According to HISS+SOC, Ge1 Te2 Y3 (space group P-3m1) has an electronic DOS in a window of about ±0.2 eV centered on the Fermi energy of 0.290 states/eV per atom.

According to SCAN+rVV10, Ag3 Au1 (space group Pmm2) has an electronic DOS in a window of about ±0.2 eV centered on the Fermi energy of 0.239 states/eV per atom and an average Fermi velocity of 11.88 10⁵ m/s.

At the DFT (r2SCAN) level, Ga1 Ir2 Pd1 (space group P4/mmm) (using the Ir2NiGa cell parameters) shows an electronic DOS in a window of about ±0.2 eV centered on the Fermi energy of 0.617 states/eV per atom and an average Fermi velocity of 4.303 10⁵ m/s.

At the DFT-PBEsol level, Ba1 F1 Ge1 Sc1 (space group P4/nmm) ((110) in-plane biaxial strain of +1%) (remark: doubtful) shows an ε(0) of 20.8.

At the DFT (LDA) level, ordered CdGe0.5Si0.5Bi2 (space group I-4) shows an electronic DOS in a window of about ±0.2 eV centered on the Fermi energy of 0.107 states/eV per atom.

At the r2SCAN+rVV10 level, Co1 Fe1 Nb1 Si1 (space group F-43m) shows a ΔHf of -0.36 eV/atom.

According to hybrid DFT (HSE06), Cd2 Cs1 K1 Po2 S1 (space group Cm) ((001) in-plane biaxial strain of +3.6%) has a lowest optical phonon frequency at Γ (imaginary shown as negative) of 38.68 cm⁻¹.

According to CHGNet 0.3.0+D3(BJ) (machine-learned potential), N1 Nb1 (space group I4_1md) ((001) in-plane biaxial strain of -2.4%) has a cell volume per atom of 10.6 Å³/atom. In the lab, unstrained N1 Nb1 (Fm-3m) shows a volume of 10.52 Å³/atom (diffraction).

At the DFT (r2SCAN) level, Rb3MoO3F3 (space group R3) shows an ε(0) of 6.9.

According to PET-OMat-S (machine-learned potential), Fe1 V1 (space group Pm-3m) ((001) in-plane biaxial strain of -1%) has a cell volume per atom of 11.9 Å³/atom. In experiments on unstrained Fe1 V1 (Pm-3m), the volume is 12.32 Å³/atom (diffraction).

According to hybrid DFT (HSE06), NaLa2TaO6 (space group P21/c) (+0.75% shear strain between [010] and [100]) has a lowest optical phonon frequency at Γ (imaginary shown as negative) of 60.52 cm⁻¹.

According to r2SCAN-L, Ag1 Au1 Pd2 Sc2 (space group Amm2) has an electronic DOS in a window of about ±0.4 eV centered on the Fermi energy of 0.532 states/eV per atom.

At the hybrid DFT (HSE06) level, Mg1 O1 (space group R3m) shows a calculated minimum vertical band gap of 5.238 eV. When Mg1 O1 (rock salt, Fm-3m) is measured, the band gap is 7.7 eV.

At the DFT (r2SCAN) level, ordered Hg0.5Zn0.5Te (space group I-42d) (at p = 1.5 GPa) shows a cell volume per atom of 30.8 Å³/atom.

According to DFT-PBEsol, CoAu (space group P4/nmm) has a lowest optical phonon frequency at Γ (imaginary shown as negative) of 64.39 cm⁻¹.

At the PET-OMAD-S+D3(BJ) (machine-learned potential) level, ordered AlP0.5As0.25Sb0.25 (space group Pmm2) (at p = 2 GPa) shows a cell volume per atom of 21.8 Å³/atom.

According to r2SCAN+rVV10, Al6 Rh1 Zn2 (space group P-62m) has a cell volume per atom of 15.1 Å³/atom.

At the BEEF-vdW level, ordered Mo0.5W0.5NbS2Se2 (space group Pmm2) shows a ΔHf of -0.84 eV/atom.

According to r2SCAN+D3(BJ), Br3 F1 H2 Sc2 (space group P3m1) has an average electron effective mass of 3.19 mₑ.

According to DFT-PBEsol, Be2Al2Si2P3N3 (space group P1) (remark: doubtful) has a hole effective mass (harmonic mean over directions) of 0.645 mₑ.

According to WC, Si2CGe (space group P-4m2) (-0.5% uniaxial strain along [100]) has a calculated E_gap of 0.00 eV.

At the DFT-PBEsol level, ZnV2O6 (space group C2) shows an ε(0) of 12.3. In experiments on ZnV2O6 (C2/m), the static permittivity is 14.6 (polycrystal, microwave dielectric measurement).

At the DFT (r2SCAN) level, In1 K1 O2 (space group R3m) (remark: doubtful: two programs disagree under PBEsol) shows a direction-averaged lattice contribution to the thermal conductivity at 300 K of 10.66 W/(m K) and a κl,avg (300 K, no isotope scattering) of 10.73 W/(m K).

At the DFT (LDA) level, O3 Sb1 Y1 (space group R3m) shows a calculated E_gap of 3.34 eV.

At the hybrid DFT (HSE06) level, Ca1 Lu1 S1 Se1 (space group R3m) shows an electronic DOS in a window of about ±0.2 eV centered on the Fermi energy of 0.290 states/eV per atom, an average Fermi velocity of 7.243 10⁵ m/s, a G_VRH of 48.96 GPa, a modulus of elasticity (Hill average) of 120.3 GPa, a single-crystal elastic constant C11 of 137.0 GPa and a single-crystal elastic constant C12 of 34.47 GPa.

At the hybrid DFT (HSE06) level, ordered Ga0.8Al0.2P0.8Sb0.2 (space group Imm2) shows a ΔHf of -0.45 eV/atom.

According to SCAN+rVV10, Cd2 In2 O5 (space group R3m) has a hole effective mass (harmonic mean over directions) of 1.938 mₑ.

According to DFT-PBEsol, Al1 Ga2 P3 (space group C222) has a lowest optical phonon frequency at Γ (imaginary shown as negative) of 94.95 cm⁻¹, a direction-averaged lattice contribution to the thermal conductivity at 300 K of 41.55 W/(m K) and a κl,avg (300 K, no isotope scattering) of 42.39 W/(m K).

According to DFT (r2SCAN), Ba3 Hf2 O7 (space group I4/mmm) ((100) in-plane biaxial strain of -1.5%) has a lowest optical phonon frequency at Γ (imaginary shown as negative) of 64.65 cm⁻¹, an average electronic part of the relative permittivity of 4.186 and a long-wavelength index of refraction (isotropic average) of 2.046.

At the DFT (r2SCAN) level, ZrV3B4 (space group Pmm2) (on the lattice of ZrTa3B4) shows an electron-phonon coupling strength λ of 0.407 and a mean free path le of conduction electrons at 300 K of 3.973 nm.

At the HSE06+BSE level, BeZn3S4 (space group I-42m) shows a n_BSE(589 nm) of 2.570.

According to rVV10, Mn1 S2 (space group R-3m) (+3.6% biaxial strain parallel to (0001), zero out-of-plane strain) (remark: without LO-TO splitting) has an ω_max(Γ) of 319 cm⁻¹. In experiments on unstrained Mn1 S2 (pyrite, Pa-3), the highest zone-centre phonon is 480 cm⁻¹ (powder, Raman scattering in diamond anvil cell).